Compound	Space group	System	Functional	Calculated smallest direct gap [eV]	measured
AgSnGaF6	P3, No. 143	biaxially strained by +3% in the (0001) plane, cell otherwise fixed	RS-DDH	6.607	-
chalcopyrite MgSiN2	-	+1% (001) biaxial strain	DFT-HSE06	4.953	MgSiN2 (Pna21): smallest direct gap 6.35 eV (film, optical transmittance)
ScCuSe2	Pnma, No. 62	-	r2SCAN+D3(BJ)-ATM	1.298	-
wurtzite SiC	-	-	DFT-HSE06	5.159	SiC (3C, F-43m): smallest direct gap 6.0 eV (298 K)